Calculated properties

[CHGNet 0.3.0 (machine-learned potential)] SrCaFePbO6 (F-43m): mean atomic volume = 14 A^3/atom
[AM05] Pb3HgSnS5 (R3m): mean atomic volume = 25 A^3/atom
[LDA] UAs (P63/mmc), started as NiAs type: mean atomic volume = 23 A^3/atom; vs measured: UAs (Fm-3m): volume 23.96 Å³/atom (diffraction)
[rev-vdW-DF2] AlB3N4 (Imm2): mean atomic volume = 10 A^3/atom